Calculated properties

rev-vdW-DF2 run on CdO (cadmium oxide) in P4/nmm finished: ρ = 7.628 g cm⁻³, average nearest-neighbour interatomic distance = 2.274 Å, unit-cell edge length a = 4.204 Å, cell length c = 3.164 Å, mean bond length between the Cd site and its 4 nearest neighbours = 2.274 Å; vs observed: CdO (monteponite, Fm-3m): density = 8.2386 g/cm³ (X-ray)
GGA-PBEsol run on Au4Cu5Sn3 in P3m1 finished: ρ = 12.41 g cm⁻³, average nearest-neighbour interatomic distance = 2.699 Å, unit-cell edge length a = 4.522 Å, cell length c = 11.04 Å, average distance from the Au site to its first coordination shell = 2.844 Å
GGA-PBEsol run on LaScSe3 (lanthanum scandium selenide) in P3m1 finished: ρ = 5.496 g cm⁻³, average nearest-neighbour interatomic distance = 2.778 Å, unit-cell edge length a = 4.602 Å, cell length c = 6.932 Å, average distance from the Se site to its first coordination shell = 3.154 Å
LDA run on AuGd in Pm-3m finished: ρ = 13.19 g cm⁻³, average nearest-neighbour interatomic distance = 3.071 Å, unit-cell edge length a = 3.546 Å, mean bond length between the Au site and its 8 nearest neighbours = 3.071 Å; vs observed: a = 3.593 Å (diffraction)
rev-vdW-DF2 run on PbSnO3 (lead tin oxide) in P4mm finished: ρ = 8.877 g cm⁻³, average nearest-neighbour interatomic distance = 2.152 Å, unit-cell edge length a = 4.102 Å, cell length c = 4.156 Å, average distance from the Sn site to its first coordination shell = 2.018 Å; vs observed: PbSnO3 (phase not stated): density = 8.1 g/cm³
GGA-PBE run on Ba2PbHfO6 in P4/mmm finished: ρ = 8.081 g cm⁻³, average nearest-neighbour interatomic distance = 2.283 Å, unit-cell edge length a = 6.029 Å, cell length c = 4.276 Å, mean bond length between the Hf site and its 5 nearest neighbours = 2.090 Å
GGA-PBE run on PtSi2C2Sn in Imm2 finished: ρ = 7.586 g cm⁻³, average nearest-neighbour interatomic distance = 2.009 Å, unit-cell edge length a = 3.069 Å, lattice constant b = 3.230 Å, cell length c = 17.40 Å, mean bond length between the Pt site and its 2 nearest neighbours = 2.381 Å
GGA-PBE run on V-Re compound VRe4 in Fmmm finished: ρ = 17.98 g cm⁻³, average nearest-neighbour interatomic distance = 2.626 Å, unit-cell edge length a = 3.034 Å, lattice constant b = 4.435 Å, cell length c = 21.85 Å, average distance from the Re site to its first coordination shell = 2.792 Å
GGA-PBEsol run on Al4Sb3P in P-43m, under biaxial strain of -1% in the (001) plane finished: ρ = 3.938 g cm⁻³, average nearest-neighbour interatomic distance = 2.509 Å, shortest Al–neighbor distance in the first coordination shell = 2.430 Å, maximum distance from Al to its first-shell neighbors = 2.641 Å, out-of-plane strain normal to (001) = 0.999 %
GGA-PBEsol run on Ga3AlPAs3 in Pm finished: ρ = 4.626 g cm⁻³, average nearest-neighbour interatomic distance = 2.408 Å, unit-cell edge length a = 5.607 Å, lattice constant b = 3.967 Å, cell length c = 7.938 Å, conventional unit-cell parameter β = 90.03 degrees
GGA-PBEsol run on SnSi7 (tin silicide) in R3m finished: ρ = 3.027 g cm⁻³, average nearest-neighbour interatomic distance = 2.374 Å, unit-cell edge length a = 3.932 Å, cell length c = 38.74 Å, mean bond length between the Sn site and its 4 nearest neighbours = 2.522 Å
GGA-PBEsol run on cubic perovskite EuTiO3, under biaxial strain of -1.2% in the (110) plane finished: ρ = 7.157 g cm⁻³, average nearest-neighbour interatomic distance = 2.083 Å, shortest Ti–neighbor distance in the first coordination shell = 1.916 Å, maximum distance from Ti to its first-shell neighbors = 1.937 Å, out-of-plane strain normal to (110) = 0.935 %; vs observed: unstrained EuTiO3 (perovskite type, Pm-3m): density = 6.952 g/cm³ (X-ray cell volume)
GGA-PBE run on Fe3N (iron nitride) in P6322 (remark: doubtful) finished: ρ = 7.369 g cm⁻³; vs observed: density = 7.353 g/cm³ (X-ray density)
GGA-PBE run on In4AsP3 in Pm finished: ρ = 4.796 g cm⁻³, average nearest-neighbour interatomic distance = 2.589 Å
GGA-PBEsol run on Pt-Hf compound PtHf in P4/mmm finished: ρ = 17.62 g cm⁻³, average nearest-neighbour interatomic distance = 2.860 Å, unit-cell edge length a = 3.491 Å, cell length c = 2.889 Å, mean bond length between the Hf site and its 10 nearest neighbours = 2.866 Å
LDA run on SnSrHf2O6 (tin strontium hafnium oxide) in Amm2 finished: ρ = 8.062 g cm⁻³, average nearest-neighbour interatomic distance = 2.083 Å, unit-cell edge length a = 8.104 Å, lattice constant b = 5.743 Å, cell length c = 5.836 Å, mean bond length between the Sn site and its 12 nearest neighbours = 2.906 Å